Computed values

With GGA-PBEsol, we obtain for Mo5 N7 W2 in P6̄m2 (+1% isotropic strain within the (0001) plane) a DOS within ~0.4 eV of EF of 0.551 states/eV per atom, a ΔE vs. the undeformed cell of 4.292 meV per atom and an average in-plane stress (σxx + σyy)/2 (tensile > 0) of 6.935 GPa.
Calculations on Al1 Cu1 Ni1 in P3m1 with EAM (force field) (remark: doubtful: it relaxed to a cell whose proportions differ from the given one's by over 8%) yield a bulk modulus of 67 GPa.
Calculations on Hf1 O6 Pb2 Sn1 in Pmm2 (+1.2% isotropic strain within the (001) plane) with HSE06@PBE yield a calculated E_gap of 3.51 eV.
Calculations on Cd1 Mn1 S2 in C2/m (+2% isotropic strain within the (001) plane) with GGA-PBE yield a distance from Cd to its farthest first-shell neighbor of 2.777 Å and a strain along the (001) plane normal of -1.461 %.
Calculations on F4 In1 Ti1 in P4̄3m with DFT-LDA yield a net magnetic moment μ of 0.17 μ_B/atom.
Calculations on cubic Mg₂Sn with DFT-LDA yield a min. optical phonon freq. at Γ (imag. as negative) of 196.1 cm^-1.
With GGA-PBEsol, we obtain for Ba2 O16 Zr7 in R3̄ a ρ_calc of 5.955 g cm⁻³, a mean distance to the closest neighbouring atom of 2.136 Å, a length of lattice vector a of 6.455 Å, a c-axis length of 27.10 Å and an average Ba-site bond length (8 nearest neighbors) of 2.684 Å.
In experiments on unstrained La3 Tl1 (Pm-3m), the volume is 32.39 Å³/atom (diffraction). Calculations on La3 Tl1 in Pm3̄m (+0.5% isotropic strain within the (001) plane) with GGA-PBEsol yield an atomic volume of 30.8 Å³ per atom.
With r²SCAN, we obtain for O3 Pb1 Pt2 in Cmmm (lattice fixed to that of PbPd₂O₃) a mean distance to the closest neighbouring atom of 2.116 Å and an average Pt-site bond length (4 nearest neighbors) of 2.021 Å.
With r²SCAN, we obtain for C1 Ge2 Pb1 in R3m (lattice fixed to that of SnGe₂C) a DOS within ~0.2 eV of EF of 0.064 states/eV per atom.
With rSCAN, we obtain for Li2 Mg1 O6 Si2 in R3̄ a calculated E_gap of 4.15 eV.
With PET-OMat-S (machine-learned potential), we obtain for ordered Zr₀.₅Hf₀.₅Pb in Pmma a bulk modulus of 83 GPa.
In the lab, I1 La1 O1 (P4/nmm) shows a band gap of 4.82 eV (powder, diffuse reflectance). With r²SCAN, we obtain for I1 La1 O1 in P4/nmm a calculated direct gap Eg,dir of 4.327 eV.
Calculations on Hf1 Si1 Ta1 in Amm2 with r²SCAN yield a DOS within ~0.2 eV of EF of 0.655 states/eV per atom.
With MACE-MPA-0 (machine-learned potential), we obtain for Zr3Mo2Si3 in P63/mcm a GH of 79.65 GPa, a Young's modulus E in the Hill approximation of 207.2 GPa, an elastic stiffness c11 of 300.1 GPa, an elastic stiffness c12 of 135.1 GPa, an elastic stiffness c13 of 76.44 GPa and an elastic stiffness c33 of 385.6 GPa.
Calculations on Hf1 N3 Ti1 Zr1 in C2/m (+1% isotropic strain within the (001) plane) with GGA-PBE yield a DOS within ~0.4 eV of EF of 0.325 states/eV per atom.